Computed values

1. Pb<sub>3</sub>CdTe<sub>4</sub> (space group P4/mmm): r2SCAN meta-GGA unit-cell edge length a 4.569 Å, lattice constant c 12.77 Å, crystal density 7.751 g/cc, mean nearest-neighbour distance 3.119 Å
2. Ni<sub>4</sub>SiGe<sub>3</sub> (space group Pm), +2% (001) biaxial strain: GGA-PBE unit-cell edge length a 5.457 Å, lattice parameter b 3.513 Å, lattice constant c 5.672 Å, crystal density 7.342 g/cc, mean nearest-neighbour distance 2.350 Å, shortest Ge–neighbor distance in the first coordination shell 2.357 Å
3. ZnSnS<sub>2</sub>, 2D sheet: GGA-PBE unit-cell edge length a 3.866 Å, mean nearest-neighbour distance 2.446 Å, z<sub>max</sub> − z<sub>min</sub> of the atomic positions 4.806 Å
4. Cu<sub>2</sub>S (space group I4<sub>1</sub>/amd), +1.5% (001) biaxial strain: GGA-PBEsol unit-cell edge length a 6.957 Å, lattice constant c 3.716 Å, crystal density 5.877 g/cc, mean nearest-neighbour distance 2.229 Å, shortest S–neighbor distance in the first coordination shell 2.229 Å, largest S–ligand distance in the first coordination shell 2.229 Å; vs lab value: unstrained Cu2S (chalcocite, monoclinic, P21/c): density 5.6 g/cm³
5. CuGaAl (space group Fmmm), +1.5% biaxial strain in the (001) plane: GGA-PBEsol unit-cell edge length a 4.944 Å, lattice parameter b 8.626 Å, lattice constant c 8.412 Å, crystal density 5.934 g/cc, mean nearest-neighbour distance 2.546 Å, shortest Ga–neighbor distance in the first coordination shell 2.606 Å
6. GdRh<sub>2</sub>Cu<sub>2</sub>Ga<sub>8</sub> (space group Fmmm): PBE+U unit-cell edge length a 5.476 Å, lattice parameter b 12.36 Å, lattice constant c 12.42 Å
7. Fe<sub>6</sub>GaSn (space group P4/mmm), at a pressure of 10 GPa: GGA-PBEsol unit-cell edge length a 3.652 Å, lattice constant c 7.159 Å, crystal density 9.102 g/cc, mean nearest-neighbour distance 2.523 Å
8. Ni<sub>2</sub>Al<sub>5</sub> (space group R-3m), +0.8% (0001) biaxial strain: DFT-LDA unit-cell edge length a 2.813 Å, lattice constant c 42.16 Å, crystal density 4.350 g/cc, mean nearest-neighbour distance 2.474 Å, shortest Ni–neighbor distance in the first coordination shell 2.415 Å, largest Ni–ligand distance in the first coordination shell 2.433 Å
9. InAlAsP (space group Pmm2), uniaxially strained by -1% along [100]: GGA-PBE unit-cell edge length a 4.066 Å, lattice parameter b 4.138 Å, lattice constant c 5.875 Å, crystal density 4.161 g/cc, mean nearest-neighbour distance 2.471 Å, shortest As–neighbor distance in the first coordination shell 2.484 Å
10. HfGe<sub>2</sub>Si<sub>3</sub>N<sub>8</sub> (space group C2): r2SCAN meta-GGA unit-cell edge length a 9.549 Å, lattice parameter b 6.637 Å, lattice constant c 6.538 Å, crystal density 5.660 g/cc, mean nearest-neighbour distance 1.765 Å, conventional-cell β 132.6 degrees
11. In<sub>2</sub>Ga<sub>2</sub>AlAs<sub>5</sub> (space group R3m): GGA-PBE unit-cell edge length a 4.186 Å, lattice constant c 51.42 Å, crystal density 4.919 g/cc, mean nearest-neighbour distance 2.523 Å, shortest As–neighbor distance in the first coordination shell 2.471 Å, largest As–ligand distance in the first coordination shell 2.672 Å
12. VSeTe, 2D sheet: GGA-PBE unit-cell edge length a 3.471 Å, lattice parameter b 6.001 Å, mean nearest-neighbour distance 2.574 Å, z<sub>max</sub> − z<sub>min</sub> of the atomic positions 3.532 Å, shortest V–neighbor distance in the first coordination shell 2.503 Å, largest V–ligand distance in the first coordination shell 2.718 Å
13. 4H-SiC (space group P63mc), +1% biaxial strain in the (11-20) plane: GGA-PBEsol unit-cell edge length a 3.100 Å, lattice constant c 10.18 Å, crystal density 3.163 g/cc, mean nearest-neighbour distance 1.892 Å, shortest Si–neighbor distance in the first coordination shell 1.891 Å, largest Si–ligand distance in the first coordination shell 1.912 Å; vs lab value: unstrained SiC (4-layer polytype, P63mc): density 3.21 g/cm³ (ceramic, sintered, mixed 4H/6H, powder with 0.6 wt% O); unstrained SiC (4H, P63mc): a = 3.08 Å (may contain about 1 at% Al, X-ray diffraction)
14. GeSiN2O (space group P21), +1.5% biaxial strain in the (100) plane: GGA-PBE unit-cell edge length a 5.380 Å, lattice parameter b 5.102 Å, lattice constant c 5.511 Å, crystal density 3.567 g/cc, mean nearest-neighbour distance 1.712 Å, shortest Si–neighbor distance in the first coordination shell 1.643 Å
15. WReS<sub>2</sub>Se<sub>2</sub> (space group P-6m2), at a pressure of 6 GPa: PBE+D3(BJ) unit-cell edge length a 3.182 Å, lattice constant c 11.67 Å, crystal density 9.609 g/cc, mean nearest-neighbour distance 2.444 Å
16. SnSi<sub>11</sub> (space group P-4m2): GGA-PBEsol unit-cell edge length a 3.906 Å, lattice constant c 16.59 Å, crystal density 2.806 g/cc, mean nearest-neighbour distance 2.378 Å, shortest Si–neighbor distance in the first coordination shell 2.357 Å, largest Si–ligand distance in the first coordination shell 2.534 Å
17. MgLa<sub>6</sub>Al (space group P4/mmm), uniaxially strained by +3% along [001]: GGA-PBEsol unit-cell edge length a 4.906 Å, lattice constant c 10.20 Å, crystal density 5.986 g/cc, mean nearest-neighbour distance 3.469 Å, shortest Mg–neighbor distance in the first coordination shell 3.469 Å, largest Mg–ligand distance in the first coordination shell 3.607 Å
18. ZrTiTa<sub>2</sub>Si<sub>2</sub> (space group Amm2): r2SCAN meta-GGA unit-cell edge length a 4.525 Å, lattice parameter b 3.665 Å, lattice constant c 12.24 Å, crystal density 9.118 g/cc, mean nearest-neighbour distance 2.602 Å, shortest Si–neighbor distance in the first coordination shell 2.540 Å
19. Eu<sub>2</sub>CoB<sub>10</sub> (space group Pbam): PBE+U unit-cell edge length a 5.668 Å, lattice parameter b 11.28 Å, lattice constant c 4.213 Å
20. PtCu2Al3 (space group P4/mmm): r2SCAN meta-GGA unit-cell edge length a 3.102 Å, lattice constant c 8.425 Å, crystal density 8.259 g/cc, mean nearest-neighbour distance 2.596 Å, shortest Pt–neighbor distance in the first coordination shell 2.629 Å, largest Pt–ligand distance in the first coordination shell 3.102 Å
21. Ni<sub>4</sub>As<sub>3</sub>Bi (space group Pmm2), uniaxially strained by -1% along [100]: GGA-PBE unit-cell edge length a 3.720 Å, lattice parameter b 5.146 Å, lattice constant c 6.649 Å, crystal density 8.721 g/cc, mean nearest-neighbour distance 2.457 Å, shortest As–neighbor distance in the first coordination shell 2.400 Å
22. Si3GeSn2 (space group I-4m2), at 1 GPa: GGA-PBEsol unit-cell edge length a 4.111 Å, lattice constant c 17.48 Å, crystal density 4.433 g/cc, mean nearest-neighbour distance 2.500 Å, shortest Ge–neighbor distance in the first coordination shell 2.441 Å, largest Ge–ligand distance in the first coordination shell 2.441 Å
23. Re<sub>3</sub>B (space group Cmcm), -1.5% (001) biaxial strain: r2SCAN meta-GGA unit-cell edge length a 2.857 Å, lattice parameter b 9.211 Å, lattice constant c 7.403 Å, crystal density 19.41 g/cc, mean nearest-neighbour distance 2.208 Å, shortest B–neighbor distance in the first coordination shell 2.196 Å; vs lab value: Re3B (Cmcm): a = 2.89, b = 9.313, c = 7.258 Å (diffraction, on the paper's own axes); unstrained Re3B (orthorhombic, Cmcm): density 19.36 g/cm³ (theoretical density)
24. Dy<sub>3</sub>Cr<sub>2</sub>B<sub>2</sub>C<sub>3</sub> (space group I4/mmm): GGA-PBE unit-cell edge length a 3.565 Å, lattice constant c 21.69 Å
25. Pb2HfNbO6 (space group P4/mmm, no. 123), biaxially strained by +2.4% in the (110) plane: GGA-PBEsol unit-cell edge length a 4.073 Å, lattice constant c 8.353 Å, crystal density 9.379 g/cc, mean nearest-neighbour distance 2.195 Å, shortest Nb–neighbor distance in the first coordination shell 2.036 Å, largest Nb–ligand distance in the first coordination shell 2.054 Å
26. In<sub>2</sub>AlAsSb<sub>2</sub> (space group Imm2), at a pressure of 3 GPa: r2SCAN meta-GGA unit-cell edge length a 4.340 Å, lattice parameter b 13.12 Å, lattice constant c 6.144 Å, crystal density 5.459 g/cc, mean nearest-neighbour distance 2.577 Å, shortest Al–neighbor distance in the first coordination shell 2.494 Å
27. FeB-type TiSi (space group Pnma), uniaxially strained by +1.6% along [010]: r2SCAN meta-GGA unit-cell edge length a 6.467 Å, lattice parameter b 3.692 Å, lattice constant c 4.981 Å, crystal density 4.243 g/cc, mean nearest-neighbour distance 2.486 Å, shortest Si–neighbor distance in the first coordination shell 2.406 Å; vs lab value: TiSi (Pnma): a = 6.55, b = 3.64, c = 4.99 Å (published cell of synthetic TiSi, on the paper's own axes); unstrained TiSi (Pnma): density 4.21 g/cm³ (X-ray)
28. NbTaCSi (space group R3m), at 5 GPa: r2SCAN meta-GGA unit-cell edge length a 3.143 Å, lattice constant c 19.36 Å, crystal density 9.447 g/cc, mean nearest-neighbour distance 2.304 Å, shortest Nb–neighbor distance in the first coordination shell 2.177 Å, largest Nb–ligand distance in the first coordination shell 2.177 Å
29. V<sub>4</sub>HgO<sub>10</sub> (space group C2/m): PBE+U unit-cell edge length a 23.02 Å, lattice parameter b 3.691 Å, lattice constant c 9.873 Å, conventional-cell β 93.10 degrees
30. Sb<sub>4</sub>S<sub>3</sub>SeTe<sub>2</sub>, 2D sheet, uniaxially strained by +1% along a shortest lattice vector: GGA-PBEsol unit-cell edge length a 4.055 Å, lattice parameter b 6.923 Å, mean nearest-neighbour distance 2.766 Å, z<sub>max</sub> − z<sub>min</sub> of the atomic positions 6.920 Å, shortest Se–neighbor distance in the first coordination shell 2.778 Å, largest Se–ligand distance in the first coordination shell 2.802 Å
31. Mn6InGaC2 (space group P4/mmm), -3% biaxial strain in the (001) plane: GGA-PBE unit-cell edge length a 3.745 Å, lattice constant c 8.000 Å, crystal density 7.965 g/cc, mean nearest-neighbour distance 2.054 Å, shortest Mn–neighbor distance in the first coordination shell 1.878 Å, largest Mn–ligand distance in the first coordination shell 2.012 Å
32. CsRb<sub>2</sub>V<sub>2</sub>F<sub>9</sub> (space group P6<sub>3</sub>/mmc): PBE+U unit-cell edge length a 6.305 Å, lattice constant c 15.14 Å